Simulation summary

According to r2SCAN, CoRhAs (Pnma) has a volume of 12.9 Å³ per atom. As measured, it has a volume of 12.99 Å³/atom (diffraction).
At the HSE06 level, GeO2 (I-43m) shows a volume of 20.6 Å³ per atom. Experiment gives GeO2 (P42/mnm) a volume of 9.21 Å³/atom (diffraction).
According to r2SCAN+U, monoclinic BaSrCoUO6 (P21) has a volume of 14.3 Å³ per atom.
At the r2SCAN+rVV10 level, Sr2BeSb2 (I-42d) shows a volume of 29.2 Å³ per atom.
At the r2SCAN level, orthorhombic ScTaBC (Cmcm) shows a volume of 12.2 Å³ per atom.
At the r2SCAN level, tetragonal Ba2LuHfHO5 (P4/mmm) shows a volume of 15.0 Å³ per atom.
At the r2SCAN level, orthorhombic beryllium thorium nitride BeThN2 (Pnma) shows a volume of 12.8 Å³ per atom.
According to r2SCAN, CaSn3 (R-3m) has a volume of 31.8 Å³ per atom. Experimentally, CaSn3 (Pm-3m) has a volume of 26.49 Å³/atom (diffraction).
At the r2SCAN+rVV10 level, orthorhombic LiInSeS (Pna21) shows a volume of 24.2 Å³ per atom.
At the r2SCAN level, monoclinic intermetallic MnCo5Pt4 (C2/m) shows a volume of 13.2 Å³ per atom.
According to r2SCAN, triclinic Cs3RbTlAl3S8 (P-1) has a volume of 29.1 Å³ per atom.
At the revTPSS level, tetragonal HfGeS (P4/nmm) shows a volume of 17.1 Å³ per atom. When it is measured, the volume is 17.25 Å³/atom (diffraction).
At the r2SCAN+rVV10 level, tetragonal barium lanthanum antimonide BaLaSb (I4/mmm) shows a volume of 37.9 Å³ per atom.
At the r2SCAN+rVV10 level, cubic cesium tin telluride Cs2Sn2Te3 (I213) shows a volume of 53.8 Å³ per atom.
According to r2SCAN, tetragonal bismuth vanadium oxide BiVO4 (I41/acd) has a volume of 14.2 Å³ per atom. When BiVO4 (Pbcn) is measured, the volume is 13.51 Å³/atom (diffraction).
According to r2SCAN+rVV10, tetragonal lead beryllium sulfide Pb26BeS27 (I4/mmm) has a volume of 25.9 Å³ per atom.
According to r2SCAN+rVV10, monoclinic Ag2HgSnSe2S2 (C2) has a volume of 25.7 Å³ per atom.
At the r2SCAN level, trigonal barium lead oxide BaPbO2 (P3121) shows a volume of 20.3 Å³ per atom.
According to HSE06, tetragonal Cu2MgSiS4 (I-4) has a volume of 19.0 Å³ per atom. In experiments on Cu2MgSiS4 (Pmn21), the volume is 18.83 Å³/atom (293 K, diffraction).
At the r2SCAN+rVV10 level, rhombohedral CaAgSF (R-3m) shows a volume of 17.8 Å³ per atom.
At the r2SCAN+rVV10 level, monoclinic calcium lutetium zirconium sulfide CaLu2ZrS6 (C2/m) shows a volume of 24.4 Å³ per atom.
According to r2SCAN, AcMgNi4 (F-43m) has a volume of 15.5 Å³ per atom.
At the r2SCAN+rVV10 level, monoclinic indium gallium sulfide In7Ga5S18 (Cm) shows a volume of 22.6 Å³ per atom.
According to r2SCAN, rhombohedral aluminum germanide Al7Ge2 (R-3m) has a volume of 16.6 Å³ per atom.